La2RuCo3 [P63/mmc], (10-10) surface, 4.4 Å film / HSE06 (remark: doubtful: it includes the strain energy of another functional's geometry) / surface energy: -0.21 J/m2
Zr2Ru2IrRh3 [Fmmm] / MACE-MPA-0 (machine-learned potential) / formation energy: -0.51 eV/atom
NiC₂N₂S₂ [C2/m, #12] / rev-vdW-DF2 / bulk modulus: 29 GPa; vs observed: bulk modulus = 17 GPa (295 K, synchrotron powder XRD to 4 kbar)
Cu₂CdSiSe₂Te₂ [C2, #5], bismuth dopant on a silicon site (Bi_Si), 1 out of 5 / WC (remark: doubtful: the moment doesn't fit the electron count, so bands are partly filled on this k-mesh) / net spin moment of the cell: 0.661 μB / largest spin moment on one atom: 0.049 μB
YPt2Cu2 [I4/mmm], (100) surface, 7.5 Å film / mTASK / work function: 3.30 eV
LuScMnFe₃C₄ [C2, #5] / MACE-MPA-0 (machine-learned potential) / formation energy: -0.34 eV/atom
ordered HfTe₀.₅Se₃.₅ [Pm, #6] / PBEsol / density of states within about 0.4 eV of the Fermi level: 0.199 states/eV per atom / shear modulus (Hill average): 32.04 GPa / Young's modulus (Hill average): 73.92 GPa / highest zone-centre vibration of the computed cell: 225.4 cm⁻¹ / energy of mixing from HfTe4 and HfSe4 in the P4/mcc structure: 1.751 meV/atom / Poisson's ratio (Hill average): 0.154
Ta₄AuSiC₂ [P6̄m2, #187], copper dopant on a gold site (Cu_Au), 1 out of 4 / MACE-MPA-0 (machine-learned potential) / substitution energy: 0.75 eV